Simulation summary

With DFT-PBEsol, we obtain for Be2Mg3O5 (space group Imm2) a mean atomic volume of 9.5 A^3/atom.
With r²SCAN+rVV10, we obtain for WMoSeTe2S (space group P3m1) a mean atomic volume of 22.3 A^3/atom.
Calculations on Hf2Ti7 (space group Amm2) with PET-OMat-S (machine-learned potential) yield a mean atomic volume of 18.3 A^3/atom.
Calculations on TiMoN2 (space group P-3m1) with PET-OMAD-S (machine-learned potential) yield a mean atomic volume of 9.6 A^3/atom.
Calculations on Zn3CdO4 (space group P-43m) with MACE-MPA-0+D3(BJ) (machine-learned potential) yield a mean atomic volume of 13.1 A^3/atom.
Calculations on cubic hafnium dioxide (space group Fm-3m) with MACE-MPA-0 (machine-learned potential) yield a mean atomic volume of 10.9 A^3/atom. Experiment gives it a volume of 11.15 Å³/atom (diffraction).
Calculations on TiSi2O6 (space group C2) with rigid-ion Morse (force field) yield a mean atomic volume of 14.4 A^3/atom.
Calculations on LaIr3B2 (space group P6/mmm) with PET-MAD-S 1.6 (machine-learned potential) yield a mean atomic volume of 13.8 A^3/atom. When it is measured, the volume is 13.82 Å³/atom (diffraction).
Calculations on ordered PdTe0.75Se0.25S (space group P1) with PET-OMAD-S+D3(BJ) (machine-learned potential) (remark: doubtful: it relaxed to a cell whose proportions differ from the given one's by over 8%) yield a mean atomic volume of 20.5 A^3/atom.
Calculations on rock-salt lithium fluoride with PET-OMat-S+D3(BJ) (machine-learned potential) yield a mean atomic volume of 7.9 A^3/atom. As measured, LiF (Fm-3m) has a volume of 8.17 Å³/atom (diffraction).
With rev-vdW-DF2, we obtain for Mg3ZnSe4 (space group P-43m) a mean atomic volume of 26.3 A^3/atom.
Calculations on Tl3VSe2S2 (space group Fmm2) with DFT-PBEsol yield a mean atomic volume of 26.8 A^3/atom.